CuN3 (I41/amd): calculated and measured properties

Formation energy. Calculations give 0.563 eV/atom with r2SCAN+rVV10, 0.659 eV/atom with HSE06+D3 and 0.603 eV/atom with r2SCAN meta-GGA. Measurements give 281 kJ/mol, or 0.728 eV per atom (formation enthalpy).